AlB₂ [P6/mmm], (0001) plane strained biaxially by -3% by DFT (PBEsol) (remark: without LO-TO splitting) => highest Γ-point phonon frequency 1111 cm-1; vs experiment: unstrained AlB2 (hexagonal AlB2-type, P6/mmm): highest zone-centre phonon = 980 cm⁻¹ (Raman scattering)
In₂O₃ [P4̄m2], fixed Gd₂O₃ cell by r2SCAN meta-GGA (remark: without LO-TO splitting) => highest Γ-point phonon frequency 543 cm-1; vs experiment: unstrained In2O3 (cubic bixbyite, Ia-3): highest zone-centre phonon = 628 cm⁻¹ (powder, 300 K, Raman scattering)